Calculated properties

## rock-salt NV in Fm-3m, no. 225
GFN1-xTB (tight binding) results
remark: doubtful: the cell's symmetry or starting geometry may have kept it from a lower structure
atomic volume: 8.3 Å^3/atom
experiment: volume = 8.82 Å³/atom (293 K, diffraction)

## In6Se5S, sheet, +1% uniaxial strain along a shortest lattice vector
GGA-PBEsol results
remark: doubtful
hole eff. mass (directional harmonic avg.): 3.705 mₑ